{"formula": "calcium fluoride (CaF₂)", "sg": "Fm-3m", "case": "under biaxial strain of -0.5% in the (001) plane", "xc": "TPSS", "theoretical minimum direct band gap [eV]": 8.244, "observed": "unstrained CaF2 (Fm-3m): smallest direct gap 12.1 eV (far-UV reflectance)"}
{"formula": "magnesium antimonide (Mg₃Sb₂)", "sg": "P-3m1", "xc": "PBE+D2", "theoretical minimum direct band gap [eV]": 1.115}
{"formula": "alpha-germanium telluride", "sg": "R3m", "case": "at 4.5 gigapascals", "xc": "GW (G₀W₀@PBEsol)", "remark": "doubtful: the gap is so narrow that the bands may be crossed or inverted", "theoretical minimum direct band gap [eV]": 0.094}
{"formula": "half-Heusler ZrCoSb", "xc": "DFT (r2SCAN)", "theoretical minimum direct band gap [eV]": 1.966}
{"formula": "rock-salt barium telluride", "xc": "LDA+SOC", "theoretical minimum direct band gap [eV]": 1.498}
{"formula": "GeSi₃", "sg": "Fmm2", "case": "uniaxially strained by +1% along [100]", "xc": "GFN1-xTB (tight binding)", "remark": "doubtful: the gap is so narrow that the bands may be crossed or inverted", "theoretical minimum direct band gap [eV]": 0.169}
{"formula": "wurtzite BP", "sg": "P63mc", "case": "+2.4% biaxial strain in the (11-20) plane, other dimensions held", "xc": "DFT (LDA)", "theoretical minimum direct band gap [eV]": 2.564, "observed": "BP (F-43m): smallest direct gap 4.25 eV (film, photo- and electroreflectance)"}
{"formula": "AgNCO", "sg": "R3m", "case": "using the NaNCO cell parameters", "xc": "DFT (LDA)", "theoretical minimum direct band gap [eV]": 1.598}
{"formula": "B3 aluminum antimonide", "case": "uniaxially strained by +1.5% along [110]", "xc": "GW (G₀W₀@PBE)", "theoretical minimum direct band gap [eV]": 2.218, "observed": "unstrained AlSb (zincblende, F-43m): smallest direct gap 2.22 eV"}
{"formula": "2H-SnS2", "sg": "P-3m1", "case": "+1.5% biaxial strain in the (0001) plane, other dimensions held", "xc": "HSE06@PBE", "theoretical minimum direct band gap [eV]": 2.237, "observed": "unstrained SnS2 (CdI2 type (C6), P-3m1): smallest direct gap 2.88 eV (direct transition, optical absorption)"}
{"formula": "boron nitride (BN)", "sg": "P-6m2", "case": "under biaxial strain of -1.5% in the (0001) plane", "xc": "DFT (LDA)", "theoretical minimum direct band gap [eV]": 4.438, "observed": "BN (hexagonal layered, P63/mmc): smallest direct gap 6.36 eV (film, 300 K, photocurrent excitation spectroscopy)"}
{"formula": "LiF", "sg": "Fm-3m", "case": "at 6 GPa", "xc": "GW (G₀W₀@PBE)", "theoretical minimum direct band gap [eV]": 14.58, "observed": "LiF (Fm-3m) at ambient pressure: band gap 13.6 eV (direct, at zone centre)"}
{"formula": "In2GaN3", "sg": "P-3m1", "xc": "DFT (PBE)", "remark": "doubtful: the gap is so narrow that the bands may be crossed or inverted", "theoretical minimum direct band gap [eV]": 0.227}
{"formula": "SnSiO₄", "sg": "I-4", "case": "uniaxially strained by -1.2% along [001]", "xc": "HSE06@PBE", "theoretical minimum direct band gap [eV]": 5.414}
{"formula": "HfSiC₂", "sg": "R3m", "case": "under biaxial strain of +2.4% in the (0001) plane", "xc": "DFT (PBEsol)", "theoretical minimum direct band gap [eV]": 1.302}
{"formula": "copper scandium oxide (CuScO₂)", "sg": "R-3m", "case": "using the NaScO₂ cell parameters", "xc": "PW91", "theoretical minimum direct band gap [eV]": 1.003, "observed": "unstrained CuScO2 (3-layer polytype, R-3m): optical gap 3.88 eV (powder, UV-vis absorption spectra)"}
{"formula": "zinc-blende ZnSe", "sg": "F-43m", "case": "at 2 gigapascals", "xc": "DFT (LDA)", "theoretical minimum direct band gap [eV]": 1.299, "observed": "ZnSe (sphalerite, F-43m) at ambient pressure: band gap 2.58 eV (at Γ)"}
{"formula": "InAl₂P₂As", "sg": "I-4m2", "xc": "HSE06@PBE", "theoretical minimum direct band gap [eV]": 2.524}
{"formula": "NaNO2", "sg": "Imm2", "case": "+0.75% shear strain between [010] and [100]", "xc": "DFT (PBE)", "theoretical minimum direct band gap [eV]": 2.625, "observed": "unstrained NaNO2 (Imm2): optical gap 3.14 eV (single crystal, 298 K, approximate, optical absorption edge)"}
{"formula": "mixed-valence perovskite CsAuI₃", "xc": "r2SCAN+D4", "theoretical minimum direct band gap [eV]": 0.543, "observed": "band gap 1.31 eV"}
{"formula": "zinc-blende SiGe", "sg": "F-43m", "case": "at 1.5 GPa", "xc": "GW (G₀W₀@PBE)", "theoretical minimum direct band gap [eV]": 2.421}
{"formula": "rock-salt BaSe", "sg": "Fm-3m", "case": "-1% biaxial strain in the (001) plane", "xc": "HSE06@PBE", "theoretical minimum direct band gap [eV]": 2.899, "observed": "unstrained BaSe (NaCl type, Fm-3m): smallest direct gap 3.66 eV (single crystal, 2 K, direct gap at X point)"}
{"formula": "antifluorite Na2Se", "sg": "Fm-3m", "xc": "DFT (LDA)", "theoretical minimum direct band gap [eV]": 2.022}
{"formula": "yttrium aluminum nitride (YAlN₂)", "sg": "P3m1", "xc": "rSCAN", "theoretical minimum direct band gap [eV]": 2.929}
{"formula": "nitratine (sodium nitrate)", "xc": "PBE+D3", "theoretical minimum direct band gap [eV]": 3.268}
{"formula": "ZnO", "sg": "F-43m", "xc": "DFT (PBEsol)", "theoretical minimum direct band gap [eV]": 0.617, "observed": "band gap 3.27 eV (zinc blende)"}
{"formula": "TiNiGe half-Heusler", "xc": "GW (G₀W₀@PBE)", "theoretical minimum direct band gap [eV]": 2.028}
{"formula": "A-type lanthanum oxide", "case": "uniaxially strained by -3.6% along [0001]", "xc": "PBE0@PBE", "theoretical minimum direct band gap [eV]": 6.554, "observed": "La2O3 (C-form, Ia-3): optical gap 5.6 eV (film, onset of strong absorption, UV absorption edge)"}
{"formula": "cubic BAs", "sg": "F-43m", "xc": "DFT (PBE)", "theoretical minimum direct band gap [eV]": 3.264, "observed": "smallest direct gap 4.12 eV (zinc blende, 300 K, spectroscopic ellipsometry)"}
{"formula": "silicon carbide (SiC)", "sg": "P-6m2", "xc": "HSE06@PBE", "theoretical minimum direct band gap [eV]": 3.846, "observed": "SiC (cubic, F-43m): smallest direct gap 6.0 eV (300 K)"}
{"formula": "macedonite (lead titanate)", "case": "under biaxial strain of -2.4% in the (001) plane", "xc": "hybrid DFT (HSE06)", "theoretical minimum direct band gap [eV]": 3.849}
{"formula": "half-Heusler niobium iron antimonide", "xc": "DFT (LDA)", "theoretical minimum direct band gap [eV]": 1.246}